Simulation summary

CHGNet 0.3.0 (machine-learned potential) predicts that intermetallic Ru2Pt [P-3m1, no. 164] has a bulk modulus B_0 of 260 GPa.
DFT (r2SCAN) predicts that intermetallic CdPd [P-6m2, no. 187] has an atomic volume of 17.3 Å3/atom. Experiment gives CdPd (P4/mmm) a volume of 16.64 Å³/atom (diffraction).
GFN1-xTB (tight binding) gives Ge2Si [I4_1/amd, no. 141] (under biaxial strain of +2% in the (001) plane) a theoretical E_gap of 0.27 eV.
DFT-LDA predicts that CsCl-type LiAg (under biaxial strain of +1% in the (110) plane) has an atomic volume of 14.3 Å3/atom. Experimentally, unstrained LiAg (Pm-3m) has a volume of 15.90 Å³/atom (diffraction).
PBEsol+SOC predicts that TiVGe2 (titanium vanadium germanide) [P4/mmm, no. 123] has an electronic DOS in a window of about ±0.2 eV centered on the Fermi energy of 0.843 states/eV per atom and an average electron speed at the Fermi level of 2.446 10⁵ m/s.
PET-OMAD-S (machine-learned potential) predicts that CaMg2Bi2 [P-3m1] has a ΔE_f of -0.58 eV/atom.
PET-OMAD-S (machine-learned potential) gives HgMgS2 [R3m] a C44 of 13.84 GPa, a ν_VRH of 0.377, a longitudinal sound velocity v_l (polycrystalline) of 3.920 km s⁻¹, a shear sound speed (polycrystalline) of 1.743 km s⁻¹ and a Debye characteristic temperature from elastic data of 203.4 K.
GW (G₀W₀@PBE) gives sphalerite-type CdTe (under biaxial strain of +2.25% in the (111) plane) a theoretical E_g (direct) of 1.235 eV. Measurements on unstrained CdTe (cubic, F-43m) find a band gap of 1.44 eV (direct).
DFT-LDA predicts that SrCaTe2 (strontium calcium telluride) [P4/mmm, no. 123] has a shear sound speed (polycrystalline) of 2.269 km s⁻¹ and a Debye characteristic temperature from elastic data of 234.6 K.
DFT (PBEsol) predicts that HfNb2N3 (hafnium niobium nitride) [I4/mmm, no. 139] has a ΔE_f of -1.42 eV/atom.
DFT (r2SCAN) gives Pd [Fm-3m, no. 225] an atomic volume of 15.0 Å3/atom. Experimentally, it has a volume of 14.75 Å³/atom (diffraction).
AM05 predicts that MgZnO2 (magnesium zinc oxide) [P4/mmm, no. 123] (under biaxial strain of +1.2% in the (001) plane) has a reciprocal of the direction-averaged inverse hole effective mass of 0.742 mₑ, a total energy per atom referenced to zero strain of 2.394 meV atom⁻¹ and an average in-plane stress (tensile positive) of 3.280 GPa.
DFT (PBEsol) gives sphalerite ZnTe a theoretical E_gap of 1.26 eV. In experiments on it, the band gap is 2.2 eV (cubic, 298 K).
DFT (PBE) predicts that rock-salt YAs [Fm-3m, no. 225] has an electronic DOS in a window of about ±0.2 eV centered on the Fermi energy of 0.111 states/eV per atom, a G_VRH of 51.31 GPa, a modulus of elasticity (Hill average) of 125.9 GPa, a C11 of 180.5 GPa, a C12 of 25.12 GPa and a C44 of 38.64 GPa.
DFT (PBEsol) predicts that hcp Cd [P63/mmc] (+0.8% uniaxial strain along [0001]) (remark: doubtful: the k-mesh, or the interpolation on it, may be too coarse) has a total energy per atom referenced to zero strain of 0.286 meV atom⁻¹ and a uniaxial stress (tension positive) of 0.667 GPa.
DFT (r2SCAN) predicts that rock-salt ZrN [Fm-3m, no. 225] (under an applied pressure of 2.5 GPa) has a total EPC strength λ of 0.831 and an electron mean free path λ (300 K) of 4.939 nm. Experiment gives ZrN (Fm-3m) at ambient pressure an electron–phonon coupling constant of 0.67.
DFT (r2SCAN) predicts that LaLiSi3 [I4mm] has a theoretical E_gap of 0.00 eV.
DFT-LDA predicts that intermetallic Li2CuSn [F-43m, no. 216] has a C44 of 66.39 GPa, a ν_VRH of 0.248, a longitudinal sound velocity v_l (polycrystalline) of 4.713 km s⁻¹, a shear sound speed (polycrystalline) of 2.728 km s⁻¹ and a Debye characteristic temperature from elastic data of 369.4 K.
MACE-MPA-0 (machine-learned potential) predicts that zinc-blende ZnS [F-43m] (-2% biaxial strain in the (001) plane) has an atomic volume of 19.9 Å3/atom. In the lab, unstrained ZnS (F-43m) shows a volume of 19.84 Å³/atom (diffraction).
DFT (PBEsol) gives rutile IrO2 an atomic volume of 10.5 Å3/atom. In experiments on it, the volume is 10.68 Å³/atom (diffraction).
DFT (PBEsol) gives layered perovskite K2ZnF4 (remark: without LO-TO splitting) a highest Γ-point phonon frequency of 423 cm⁻¹.
DFT (PBEsol) gives delafossite AgInO2 (under an applied pressure of 10 GPa) a minimum optical phonon frequency ω_min at the Γ point (imaginary modes negative) of 78.20 cm⁻¹.
DFT (PBE) predicts that hcp Y [P6_3/mmc, no. 194] (under biaxial strain of +0.75% in the (11-20) plane) has an atomic volume of 33.4 Å3/atom. In experiments on unstrained Y (P63/mmc), the volume is 33.79 Å³/atom (diffraction).
DFT (r2SCAN) gives rock-salt CaS [Fm-3m, no. 225] an atomic volume of 23.2 Å3/atom. Experiment gives it a volume of 23.03 Å³/atom (diffraction).
MACE-MPA-0 (machine-learned potential) gives cubic antiperovskite La3AlN a longitudinal sound velocity v_l (polycrystalline) of 4.340 km s⁻¹, a shear sound speed (polycrystalline) of 2.430 km s⁻¹ and a Debye characteristic temperature from elastic data of 272.2 K.
hybrid DFT (HSE06) predicts that rock-salt RbI [Fm-3m, no. 225] has a theoretical E_gap of 4.84 eV. As measured, it has a band gap of 6.1 eV (rocksalt).
hybrid DFT (HSE06) gives zinc-blende ZnSe [F-43m] (-2.4% uniaxial strain along [001], other dimensions held) a theoretical E_g (direct) of 2.572 eV. In the lab, unstrained ZnSe (zincblende, F-43m) shows a band gap of 2.67 eV.
HSE03 predicts that half-Heusler LiZnN (under an applied pressure of 10 GPa) has a theoretical E_gap of 2.12 eV. In experiments on LiZnN (F-43m) at ambient pressure, the band gap is 1.91 eV (at an unstated temperature).
DFT (PBEsol) predicts that TaInN2 (tantalum indium nitride) [P3m1, no. 156] has an atomic volume of 17.8 Å3/atom.
DFT (PBEsol) gives intermetallic WMo3 [P2/m, no. 10] a minimum optical phonon frequency ω_min at the Γ point (imaginary modes negative) of 141.4 cm⁻¹, a total EPC strength λ of 0.380 and an electron mean free path λ (300 K) of 13.53 nm.
DFT (r2SCAN) predicts that B2 RhAl (under an applied pressure of 6 GPa) has a total EPC strength λ of 0.110 and an electron mean free path λ (300 K) of 65.02 nm.
PET-OMAD-S (machine-learned potential) gives griceite (LiF) an atomic volume of 8.0 Å3/atom. Experiment gives it a volume of 8.17 Å³/atom (diffraction).